At the HSE06 level, Cl6K2SbTl [R3, rhombohedral] shows a computed widest band gap in the vicinity of the Fermi level of 3.353 eV and a computed E_LUMO − E_HOMO of 3.353 eV.
At the PBEsol level, Hf3Zr3AuSb2 [P-62m] (remark: without LO-TO splitting) shows a highest optical phonon frequency at Γ of 200 cm^-1.
As measured, undoped LaSF (P4/nmm) has a band gap of 2.71 eV (powder, diffuse reflectance). At the PBEsol level, a neutral F vacancy in LaSF [P63/mmc] (24-atom cell) shows a computed widest band gap in the vicinity of the Fermi level of 1.657 eV and a computed E_LUMO − E_HOMO of 0.000 eV.
At the PBEsol level, BGaN2 [P3m1, trigonal] shows a static relative permittivity of 10.
According to r²SCAN, the (001) surface of SrMg2Rh [Cmcm] (4.0 Å film) (remark: doubtful) has a vacuum work function of 3.4 eV.
At the r²SCAN+rVV10 level, AuIn3La3Pt2 [P-62m, hexagonal] shows a volume per atom of 24 Å³/atom.
According to r²SCAN+rVV10, the (100) orthorhombic FeLuO3 surface [Pnma, orthorhombic] (5.5 Å thick layer) has a net spin moment of 1.0 μB per atom.
According to HSE06, the V_Hg^× defect (site 3 of 3) in BeCdHg6Se8 [P-42m, tetragonal] (32-site supercell, all Δμ = 0 relative to the elemental phases) (remark: doubtful: it includes the strain energy of another functional's geometry) has an E_f of 2.6 eV.
According to r²SCAN, AlMn2Mo [Fm-3m, cubic] (remark: doubtful) has a DOS within ~0.2 eV of E_F of 0.422 states/eV per atom, an average Fermi velocity of 3.501 10⁵ m/s, a spin polarisation near the Fermi level of -10.69 % and a largest local spin magnetic moment μ_spin of 3.458 μ_B.
According to r²SCAN+rVV10, Cd substituting for Ga in BaGaTaO5 [C2/c] (1 in 4) has a total spin moment m_s of the cell of 1 μ_B and a largest local spin magnetic moment μ_spin of 0.196 μ_B.
According to PBEsol, MgNiPd3Pt4 [Fmm2, orthorhombic] has a Ni–neighbour distance averaged over the 12 closest atoms of 2.702 angstrom.
At the PBEsol level, the (100) Ga2IrPdSr surface [P4/nmm, tetragonal] (4.3 Å thick layer) shows an E_surf of 1.0 J/m2.